Calculated properties

crystal	space group	case	measured	method	remark	result
wurtzite ZnO with Se on 4.17% of the anion sites	-	stress-free, Zn48O46Se2 cell	-	r2SCAN+rVV10	-	volume/cation 24.04 Å3; c/a 1.612; mean internal coordinate u 0.3794
F_i in a-In-Ga-Zn-O (In:Ga:Zn = 2:2:1)	-	at a site where it rests at charge -1 as a fluoride ion, with F bonded to In at 2.13 Å, In at 2.16 Å, Fermi level at the conduction band minimum, against ½F2	-	HSE	a learned potential made the glass; not checked against measurements; one site in one model	formation energy at charge -1 -2.97 eV
amorphous 2:3:1 indium-gallium-zinc oxide	-	H atom (neighbours Ga at 1.60 Å (which has 3 O), In at 1.89 Å (5 O); nearest O at 2.53 and 2.63 Å) at an O vacancy holding one H (charge +1; as H on metal; the missing O was bonded to 2 In and 1 Ga; nearest metals Ga at 1.7 Å, In at 2.1 Å, In at 3.3 Å, In at 3.5 Å and Ga at 3.6 Å)	-	LAK on r2SCAN geometries	such values missed their lab check, which had only other elements; a learned potential made the glass	quadrupolar coupling C_Q(²H) 0.099 MHz; EFG tensor asymmetry 0.14
InMe3 adsorbed on hydroxylated monoclinic HfO2(001), with 7.6 bridging OH per nm²	-	coverage 0.95 per nm², intact	-	r2SCAN+rVV10	-	shortest interfacial In-O bond, adsorbate In to substrate O 2.29 angstrom; largest Δr(In–C) upon adsorption 0.043 angstrom
outward hopping of atomic N at the Ru(0001) facet	-	the most weakly bound atom of an adsorbed layer of 10.5 N atoms/nm² (6 per cell), with the others left on the surface, from its most stable site 2.15 to 4.3 Å deep to that up to 2.15 Å deep	-	BEEF-vdW + harmonic transition-state theory on rescaled rev-vdW-DF2 geometries and vibrations	not checked against measurements	rate constant at 200 °C expressed as log₁₀(k/s⁻¹) 1.8; rate constant at 300 °C expressed as log₁₀(k/s⁻¹) 3.7; rate constant at 400 °C expressed as log₁₀(k/s⁻¹) 5.1
polar orthorhombic (Pca21) ZrO2 with Sc on 12.5% of the cation sites and F on 6.25% of the anion sites	-	stress-free, one quasi-random Zr28Sc4O60F4 cell, single domain, axis 1 the long one and 3 along the polarization as counted from fluorite	-	r2SCAN+rVV10	not checked against measurements	stiffness coefficient C11 365 GPa; stiffness coefficient C22 371 GPa; stiffness coefficient C33 368 GPa; stiffness coefficient C23 123 GPa; stiffness coefficient C13 104 GPa; stiffness coefficient C12 140 GPa
4H-silicon carbide	-	boron atom occupying a carbon lattice site, on the 2a site with 4 Si neighbours at a mean 1.89 Å	-	DD-RSH-CAM	a charge may not be stable; this method missed its lab check on levels	300 K emission peak width (FWHM) for capture of a CBM electron by the 0 charge state 0.46 eV
LaOs2Si2	I4/mmm, tetragonal	-	a = 4.199 Å	r²SCAN	-	lattice parameter a 4.2327 angstrom; lattice parameter c 10.0238 angstrom
gaseous PHEt	-	name: ethylhydridophosphorus	-	binary-encounter-Bethe (BEB) theory on Hartree-Fock orbitals with an ωB97M-V threshold	not checked against measurements	peak value of the total electron ionisation cross-section Q_ion 9.64 Å²; electron energy at the peak of the ionisation cross section 66 eV
WF6 precursor or reactant on an unpassivated cubic TaN (100) surface, distorted	-	coverage 0.65 per nm², intact	-	r2SCAN+rVV10	a lower magnetic state wasn't used; the thin slab distorts; the surface is metastable, as it has a lower form; a bond of the surface opens	Bader charge on the adsorbate (net, positive for electron loss) -1.92 e; adsorption-induced work function change 1.35 eV
H-covered 2×2 GaP(001) surface	-	reaction PH3(g) + H* → PH2* + H2(g) (exchange with a surface group; the molecule's H atom bonds to the surface group's H atom, and the rest of the molecule stays on the surface) at a surface P atom, one H on each dimer, 1.18 nm² cell	-	HSE06-D3(BJ)//r2SCAN+rVV10	not checked against measurements	surface reaction barrier from the adsorbed reactant, E_act 2.06 eV; apparent activation energy (TS relative to the separated reactants) 1.62 eV; E_b,rev referenced to the adsorbed products 1.36 eV; energetic span of the reaction path, desorption included (largest rise from any state to a later one) 2.06 eV
Zr9Pt11	I4/m, tetragonal	r2SCAN structure	-	HSE	-	average carrier speed at the Fermi level 3.46 ×10⁵ m/s